Simulation summary

| compound | space group | system | measured | functional | result |
|---|---|---|---|---|---|
| trigonal Mg2Hg4Se5Te | P3m1, #156 | using the Mg2Cd4Se5Te cell parameters | - | HISS | computed direct band gap 0.386 eV |
| monoclinic PbTiO3 | P2_1/m, #11 | ε_biax = +1.5% in the (100) plane | - | HSE06 | computed direct band gap 4.220 eV; strain energy 1.955 meV per atom; avg. in-plane stress (+ = tension) 1.375 GPa |
| rhombohedral ordered Sc0.5In0.5N | R-3m, #166 | - | - | HSE06 | computed direct band gap 3.641 eV |
| tetragonal Ga6PAs5 | P-4m2, #115 | using the Al6PAs5 cell parameters | - | r2SCAN | computed direct band gap 1.100 eV |
| cubic Cs2KIrH6 | Fm-3m, #225 | - | - | DD-RSH-CAM | computed direct band gap 5.835 eV |
| monoclinic Mg2Hg4Se5S | Cm, #8 | ε_biax = +0.75% in the (100) plane | - | HSE06 | computed direct band gap 1.101 eV; strain energy 0.724 meV per atom; avg. in-plane stress (+ = tension) 0.555 GPa |
| monoclinic Mg3Nb2O8 | C2/m, #12 | -1.5% [001] uniaxial strain | - | HSE06 | computed direct band gap 6.218 eV; strain energy 1.288 meV per atom; longitudinal stress in uniaxial tension (+) or compression (−) -2.311 GPa |
| tetragonal Rb2ZnGeSe4 | I-42m, #121 | ε_biax = -2% in the (100) plane | - | HSE06 | computed direct band gap 3.074 eV |
| tetragonal AgAlS2 | P-4m2, #115 | - | AgAlS2 (chalcopyrite, I-42d): band gap 3.13 eV | HSE06 | computed direct band gap 2.693 eV |
| PdF4 | Fdd2 | - | - | r2SCAN+D3(BJ)-ATM | computed direct band gap 1.324 eV |
| tetragonal AgHg2BS4 | I-4, #82 | - | - | HSE06 | computed direct band gap 1.311 eV |
| monoclinic Cu4Zr2Se3S3 | Cm, #8 | - | - | HSE06 | computed direct band gap 1.453 eV |
| MgCdZn3O5 | R3m | - | - | GW (G0W0@PBE) | computed direct band gap 1.429 eV |
| hexagonal MgCN2 | P6_3/mmc, #194 | 1.5 GPa | - | DD-RSH-CAM | computed direct band gap 6.912 eV |
| Al2CO | R-3m | +3% biaxial strain in the (11-20) plane, other dimensions held | - | M06 | computed direct band gap 2.288 eV |
| vacancy-ordered double perovskite Cs2PtCl6 | Fm-3m, #225 | 1 GPa | Cs2PtCl6 (Fm-3m) at ambient pressure: optical gap 2.16 eV (powder) | HSE06@PBE | computed direct band gap 3.252 eV |
| cuprite (Cu2O) | - | +2.25% [111] uniaxial strain | unstrained Cu2O (Pn-3m): band gap 2.1 eV (298 K) | HSE12s | computed direct band gap 2.251 eV |
| cubic InN | F-43m, #216 | +2% strain along the [110] axis, no transverse cell relaxation | unstrained InN (zincblende, F-43m): band gap 0.61 eV (direct) | HSEsol | computed direct band gap 0.299 eV |
| rhombohedral SrPbTe2 | R-3m, #166 | - | - | rSCAN | computed direct band gap 1.924 eV |
| monoclinic SrTiNb2O8 | C2/m, #12 | using the SrGeNb2O8 cell parameters | - | HSE06 | computed direct band gap 4.622 eV |
| orthorhombic GaIn4P2As3 | Imm2, #44 | ε_biax = +3% in the (001) plane | - | HISS | computed direct band gap 1.002 eV; strain energy 14.34 meV per atom; avg. in-plane stress (+ = tension) 2.892 GPa |
| Cd3Zn3S5Se | P3m1 | - | - | B1WC | computed direct band gap 2.160 eV |
| alpha-CuGaO2 | - | -0.8% [0001] uniaxial strain | unstrained CuGaO2 (Pna21): band gap 1.47 eV (powder, diffuse reflectance absorption edge) | LDA | computed direct band gap 1.974 eV |
| monoclinic Sb3AsS2Se4 | Cm, #8 | - | - | HSEsol | computed direct band gap 0.650 eV |